revTPSS gives rock-salt UO a lattice constant a of 4.814 Å. When it is measured, a = 4.93 Å (rock salt, sample also contained U).
r2SCAN+D3 predicts that MgB4 (space group Pnma) has a formation energy of -0.18 eV/atom. As measured, it has a formation enthalpy of -25.1 kcal/mol, or -0.218 eV/atom (298 K, high-temperature equilibrium).
optB86b-vdW gives MnBi2Te4 (space group R-3m) a spin moment of Mn of 4.22 μB. When it is measured, the ordered moment is 4.04 μB (for Mn, 10 K, neutron powder diffraction).
RPBE gives orthorhombic FeLaO3 (space group Pnma) a formation energy of -2.25 eV/atom. In the lab, it shows a formation enthalpy of -1374 kJ/mol, or -2.848 eV/atom (298 K).
PBE+D3 gives Fe5Y3O12 (space group Ia-3d) (remark: of the electrons alone, at long wavelengths) a refractive index of 3.11 and a birefringence of 0.000. Experiment gives it a refractive index of 2.22 (single crystal, at 1153 nm).
rev-vdW-DF2 predicts that dhcp La has an isotropic shear modulus of 17.5 GPa, an isotropic Young's modulus of 43.3 GPa, an isotropic Poisson's ratio of 0.233, an elastic constant C11 of 52.7 GPa, an elastic constant C12 of 19.2 GPa and an elastic constant C13 of 10.4 GPa. In experiments on La (P63/mmc), the shear modulus is 14.9 GPa (dhcp), the Young's modulus is 38.4 GPa (hexagonal, 298 K) and the Poisson's ratio is 0.28 (dhcp, 300 K).
BEEF-vdW gives rock-salt RbF a formation energy of -2.81 eV/atom. In the lab, it shows a formation enthalpy of -133.2 kcal/mol (298 K).
SCAN gives OsO4 (space group C2/c) a lattice constant a of 9.326 Å, a lattice constant b of 4.437 Å, a lattice constant c of 8.516 Å and a cell angle β of 116.72 degrees.
BEEF-vdW gives Al2Yb (space group Fd-3m) a lattice constant a of 7.883 Å. Experimentally, Al2Yb (Fd-3m) has a = 7.877 Å (Cu2Mg type).
r2SCANh gives tetradymite-type Sb2Te2Se (space group R-3m) a formation energy of -0.18 eV/atom.
DFT-PBEsol predicts that IrCaO3 (space group Cmcm) has a formation energy of -1.77 eV/atom.
r2SCAN0 predicts that alpha-BeCl2 (space group Ibam) has a volume of 23.7 Å³/atom. As measured, BeCl2 (Ibam) has a volume of 22.58 Å³/atom (diffraction).
BEEF-vdW gives ZnHoCsTe3 (space group Cmcm) a lattice constant a of 4.460 Å, a lattice constant b of 17.403 Å and a lattice constant c of 11.773 Å. As measured, it has a = 4.376, b = 16.721, c = 11.582 Å (153 K, diffraction, on the paper's own axes).
AM05 predicts that pyrite-type SiAs2 (space group Pa-3) has a volume of 18.1 Å³/atom. Experiment gives it a volume of 18.21 Å³/atom (diffraction).
RPBE gives ThRh3 (space group Pm-3m) a magnetic moment of 0.00 μB/atom.
AM05 predicts that ferroelectric NaNO2 has a theoretical band gap of 2.49 eV. Experimentally, it has an optical gap of 3.14 eV (single crystal, 298 K, approximate, optical absorption edge).
r2SCAN+rVV10 predicts that InBr (space group Cmcm) has a cohesive energy of 2.81 eV per atom.
MS2 gives zinc-blende ZnS (space group F-43m) an isotropic shear modulus of 35.1 GPa, an isotropic Young's modulus of 91.8 GPa, an isotropic Poisson's ratio of 0.308, an elastic constant C11 of 108 GPa, an elastic constant C12 of 65.7 GPa and an elastic constant C13 of 65.7 GPa. Experimentally, it has a shear modulus of 30.9 GPa (isotropic average of measured elastic constants), a Young's modulus of 74 GPa (polycrystal, standard CVD), a Poisson's ratio of 0.32 (295 K, Voigt-Reuss-Hill average of measured elastic constants), a C11 of 104.62 GPa (β, single crystal) and a C12 of 64.6 GPa (cubic).
PBE+D3 gives CuRb2Cl4 (space group Cmce) a spin moment of Cu of 0.46 μB.
r2SCAN-L gives HfCs2F6 (space group P-3m1) a volume of 19.6 Å³/atom. In the lab, it shows a volume of 19.65 Å³/atom (diffraction).
rVV10 gives FeGeO6H6 (space group P1) a volume of 7.8 Å³/atom.
B3LYP predicts that Be (space group P63/mmc) (remark: the same as without the splitting, since it has no polar mode) has a highest phonon at Γ with LO-TO splitting of 679 cm⁻¹.
HSEsol predicts that bismuthinite (Bi2S3) (space group Pnma) has a formation energy of -0.38 eV/atom. In the lab, it shows a formation enthalpy of -149 kJ/mol (D5_8 type, 298 K).
r2SCAN+rVV10 with independent particles and HSE06's gap, where absorption reaches 1 per μm predicts that CsDyZnTe3 (space group Cmcm) (on the r2SCAN+rVV10 structure) (remark: 4f levels left out) has a theoretical optical gap of 2.23 eV. In experiments on CsDyZnTe3 (Cmcm), the band gap is 2.12 eV (approximate value).
DFT-PBEsol predicts that KI (space group Fm-3m) has an isotropic shear modulus of 6.14 GPa, an isotropic Young's modulus of 15.8 GPa, an isotropic Poisson's ratio of 0.285, an elastic constant C11 of 29.7 GPa, an elastic constant C12 of 3.5 GPa and an elastic constant C13 of 3.5 GPa. When it is measured, the shear modulus is 6.21 GPa, the Young's modulus is 14 GPa, the Poisson's ratio is 0.3, the C11 is 27 GPa (NaCl type, single crystal) and the C12 is 4.4 GPa (single crystal, 298 K).
revPBE gives Mo2FeRbO8 (space group P-3m1) (remark: the highest of several in any direction) a LO phonon at Γ of 922 cm⁻¹.
DFT (LDA) gives LiAl(PO4)(OH) (space group P-1) a static dielectric constant of 7.1.
HLE17 predicts that Cu3KS2 (space group C2/m) (using the r²SCAN-relaxed structure) has a theoretical band gap of 1.21 eV. In the lab, it shows a band gap of 1.46 eV (powder, UV-vis absorption).
DFT-r2SCAN gives B19 PtMo a lattice constant a of 4.476 Å, a lattice constant b of 2.729 Å and a lattice constant c of 4.952 Å. In the lab, it shows a = 4.475, b = 2.729, c = 4.914 Å (on the paper's own axes).
SCAN gives AuNb3 (space group Pm-3n) a formation energy of -0.25 eV/atom.
r2SCAN-L predicts that rock-salt MgS (remark: without LO-TO splitting) has a highest zone-center phonon of 241 cm-1. Measurements on it find a highest zone-centre phonon of 240 cm⁻¹ (infrared spectroscopy).
DFT-r2SCAN gives AgVO8I2 (space group Pccn) a cohesive energy of 3.65 eV per atom.